First-principles data

formula & space group & case & functional & remark & result & observed \\
\hline
WMoO$_6$ & #25 & - & PBE & - & longest distance from Mo to its first shell of neighbours 1.913 Å & - \\
SrPbZrNbO$_6$ & #99 & under an applied pressure of 5 GPa & LDA & - & density of states within about 0.2 eV of the Fermi level 0.348 states/eV per atom & - \\
Mo$_4$SeTe$_7$ & #6 & +1.5% biaxial strain parallel to (001) & GLLB-SC & - & computed smallest direct gap 1.065 eV & - \\
SrAg$_4$AsBi & #160 & - & PBEsol & - & density of states within about 0.2 eV of the Fermi level 0.181 states/eV per atom & - \\
HfZrS$_2$Se$_2$ & #156 & -1.2% biaxial strain parallel to (0001) & PBE+D3(BJ) & - & strain normal to the (0001) plane 0.486 % & - \\
InGa$_3$Te$_2$Se$_2$ & #156 & -3% biaxial strain parallel to (0001) & PBE+D3(BJ) & doubtful: the gap is so narrow that the bands may be crossed or inverted & computed smallest direct gap 0.022 eV & - \\
Janus SnSSe & P3m1 & - & GW (G0W0 from PBE) & - & computed band gap 1.18 eV & SnSSe (alloy, P-3m1): band gap 1.59 eV (nanostructure, diffuse reflectance) \\
Ge$_4$STe$_3$ & #6 & uniaxial strain ε = +2% along [001] & HSE06 & doubtful: the step to a band edge, which was taken from another method's bands, may not hold here & computed smallest direct gap 0.716 eV & - \\
TaNbO$_5$ & #63 & - & HSE06@PBE & - & computed smallest direct gap 3.146 eV & - \\
MoZrCrN$_3$ & #156 & - & HSE06 & not the ground state & computed band gap 0.00 eV & - \\
anatase TiO$_2$ & - & -2% biaxial strain parallel to (100) & SevenNet-l3i5 (machine-learned potential) & - & volume 11.5 Å³ per atom & unstrained TiO2 (I41/amd): volume 11.36 Å³/atom (diffraction) \\
CaSrBi & #44 & - & PET-MAD-S 1.6 (machine-learned potential) & - & shear modulus (Hill average) 22.30 GPa; Young's modulus (Hill average) 53.10 GPa; Poisson's ratio (Hill average) 0.190; longitudinal speed of sound in a polycrystal 3.366 km/s; transverse speed of sound in a polycrystal 2.081 km/s; elastic Debye temperature 206.6 K & - \\